With MACE-MPA-0 (machine-learned potential), we obtain for S substituting for N (next to 6 Ti) in Ti3InN4 (Pm-3m) (1 in 16) a ΔE_sub of 0.76 eV.
Calculations on an ultrathin sheet of 2H-S2Sn (3 layers thick) with PET-MAD-S 1.6+D3(BJ) (machine-learned potential) yield an energy of cleavage of 0.31 J/m2.
With RPBE+D3, we obtain for a sheet of Bi2Sb2Se3Te3 (Cm) (1 layer) (remark: doubtful: it includes the strain energy of another functional's geometry) a heat of formation of -0.18 eV per atom.
With PBE, we obtain for Fe(111) (#225) (15.7 Å thick film) (remark: doubtful) an electron work function of 5.13 eV. Measurements on Fe (Im-3m) find a work function of 4.81 eV ((111) face).